First-principles data

| Formula | Space group | System | observed | Functional | Remark | Result |
|---|---|---|---|---|---|---|
| Y₄Ag₃Zn | P4/mmm | Ga_Zn, 1 in 4 | - | DFT-HSE06 | - | electronic DOS in a window of about ±0.4 eV centered on the Fermi energy 0.577 states/eV per atom |
| Al₄N₃P | Cmc2₁ | Hᵢ⁰, 48-atom cell | - | DFT-PBEsol | - | net μ_spin per cell 1 μB; maximum atom-resolved spin moment 0.164 μB |
| Nb₂WMoSe₈ | P1 | V_Se⁰ (site 7 of 8), 24-atom cell, from the pure elements | - | optB88-vdW | doubtful: it includes the strain energy of another functional's geometry | formation energy 2.4 eV |
| Mg₂Sc₃Cu | P4/mmm | - | - | DFT-PBEsol | - | heat of formation -0.1 eV atom⁻¹ |
| Zr₆MnIn₂ | P6̄2m | In_Zr⁰ (14-fold site), 27-atom cell | - | DFT-r2SCAN | - | electronic DOS in a window of about ±0.4 eV centered on the Fermi energy 0.986 states/eV per atom |
| Zr5Ti3N8 | P2/m | neutral H interstitial, 32-atom cell | - | DFT (LDA) | - | electronic DOS in a window of about ±0.4 eV centered on the Fermi energy 0.369 states/eV per atom |
| WAl₅ | P6₃22 | Au_Al (site 1 of 3), 1 in 30 | - | r²SCAN-L | doubtful: it includes the strain energy of another functional's geometry | ΔE_sub 1.2 eV |
| OsOBr₂ | Immm | - | - | DFT (LDA) | - | electronic DOS in a window of about ±0.4 eV centered on the Fermi energy 0.269 states/eV per atom |
| Hf₃TiS₅Se₃ | Cm | 2D form, 1 layer | - | mBEEF | - | conduction-band effective mass 0.64 m₀ |
| BaMnRhP₂ | I4̄m2 | Re_Mn, 1 in 5 | - | DFT-r2SCAN | - | electronic DOS in a window of about ±0.4 eV centered on the Fermi energy 0.507 states/eV per atom |
| Hg3Zn3SeTe5 | Pm | neutral Hg vacancy (site 2 of 3), 24-atom cell | - | DFT-HSE06 | - | theoretical largest gap near E_F 0.824 eV; theoretical occupied-unoccupied gap 0.000 eV |
| rhombohedral perovskite LaCuO₃ | - | - | - | HSEsol | - | electronic DOS in a window of about ±0.4 eV centered on the Fermi energy 0.190 states/eV per atom |
| CrFe₂AlB₄ | Pmmm | Zn_Al, 1 in 4 | - | DFT-PBEsol | - | ΔE_sub 0.6 eV |
| MnTe₂ | Cmcm | - | MnTe2 (Pa-3): ordered moment = 4.28 μB (for Mn, 4 K, neutron diffraction) | DFT (LDA) | - | electronic DOS in a window of about ±0.4 eV centered on the Fermi energy 0.369 states/eV per atom; maximum atom-resolved spin moment 3.289 μB |
| TaNb₂C₃ | P4/nmm | - | - | PET-OMAD-S (machine-learned potential) | - | Voigt–Reuss–Hill shear modulus 143.1 GPa; Hill-averaged Young's modulus 367.2 GPa; elastic modulus C11 464.4 GPa; elastic modulus C12 251.0 GPa; elastic modulus C13 134.6 GPa; elastic modulus C33 569.5 GPa |
| (110)-oriented Sc₄ZrAg surface | P4/mmm | 9.0 Å film | - | DFT-PBEsol | - | electronic DOS in a window of about ±0.2 eV centered on the Fermi energy 1.688 states/eV per atom |
| W₄MoS₇Se₃ | Cm | Mo_W⁰ (site 2 of 4), 30-atom cell, from the pure elements | - | rVV10 | - | formation energy -0.3 eV |
| (101̄1)-oriented MnPt₂Al₄ surface | R3̄m | 10.8 Å film | - | DFT (LDA) | - | magnetic moment per atom 0.3 Bohr magnetons per atom |
| ordered Ta₀.₂₅Nb₀.₇₅P | Cm | Ta_Nb⁰ (site 2 of 3), 24-atom cell, from the pure elements | - | WC | doubtful: it includes the strain energy of another functional's geometry | formation energy 0.2 eV |
| (110)-oriented Gd₂AgZn surface | P4/mmm | 5.1 Å film | - | DFT-r2SCAN | - | WF 3.3 eV |
| MoAlSb | - | (100) slab, about 9 Å thick, with In for the outermost Al | - | DFT-r2SCAN | - | theoretical bandgap 0.0 eV |
| GeSi₈C | Cm | - | - | r²SCAN+rVV10 | - | heat of formation 0.1 eV atom⁻¹ |
| (101̄0)-oriented Hf₂ZnC surface | P6₃/mmc | 5.6 Å film | - | DFT-r2SCAN | - | surface energy per unit area 2.0 J/m² |
| Sc₂BiSe | R3̄m | Ti_Sc, 1 in 14 | - | HSEsol | - | electronic DOS in a window of about ±0.4 eV centered on the Fermi energy 0.343 states/eV per atom |
| Sr₂Au₄Ga₃Al | C222 | Pd_Au (site 3 of 3), 1 in 12 | - | DFT-PBEsol | - | electronic DOS in a window of about ±0.4 eV centered on the Fermi energy 0.456 states/eV per atom |
| Mg₈La | - | (110) slab, about 14 Å thick ({100} on the underlying cubic axes), with In for the outermost Mg | - | DFT-PBEsol | - | average nearest-neighbour interatomic distance 3.112 angstrom; distance between the outermost atomic planes 11.53 angstrom; first-neighbor distance from a substitutional site to the film's host atoms 3.128 angstrom |
| NiFe2Se4 | C2/m | - | - | DFT-HSE06 | doubtful | maximum atom-resolved spin moment 3.273 μB |
| CaAs2 | P21/m | - | - | WC | doubtful: it includes the strain energy of another functional's geometry | heat of formation -0.7 eV atom⁻¹ |
| CaMgC₃ | Pmn2₁ | - | - | PET-MAD-S 1.6 (machine-learned potential) | - | bulk modulus B 79 GPa |
| MgNiSn₂ | Cmmm | Pd_Ni, 1 in 9 | - | HSEsol | - | electronic DOS in a window of about ±0.4 eV centered on the Fermi energy 0.269 states/eV per atom |
| RhAuGa3 | C2/m | - | - | DFT-HSE06 | doubtful: it includes the strain energy of another functional's geometry | heat of formation -0.4 eV atom⁻¹ |
| V3Mo2Pd | P4/mmm | (101) surface, 8.7 Å film | - | DFT-PBEsol | - | WF 3.7 eV |